Simulation summary

When a (112̄0)-oriented rhombohedral InGaAsBi surface (R3m, #160) (film 13.2 angstroms in thickness) is calculated with PBE0, the electron affinity is 3.67 eV. When the (100) surface of K5Sr2As3 (I4/mmm) (10.8 Å film) is calculated with PBE+D3(BJ), the electron affinity is 1.58 eV. When an atomically thin sheet of 3R-MoSSe (2-layer slab) is calculated with PBE+D2 (remark: doubtful), the electron affinity is 4.89 eV. We ran HSE06 on a (001)-oriented rock-salt CaTe surface (Fm3̄m, #225) (film 18.9 angstroms in thickness) and found that its electron affinity is 2.66 eV. As measured, CaTe (Fm-3m) has an electron affinity of 3.53 eV (temperature dependence of conductivity and thermionic emission). When a sheet of Hf2TiSnS8 (P2/m) (2 layers) is calculated with PBE+D3(BJ), the electron affinity is 5.86 eV. We ran LDA on a (112̄0)-oriented CuPt-type InAlP₂ surface (film 8.0 angstroms in thickness) and found that its electron affinity is 4.36 eV. We ran PBE on an atomically thin sheet of InGaSe₂ (remark: doubtful) and found that its electron affinity is 4.60 eV. We ran PBEsol+D3 on an atomically thin sheet of trigonal InGaS₂ (P3̄m1, #164) (3-layer slab) (remark: doubtful) and found that its electron affinity is 4.18 eV.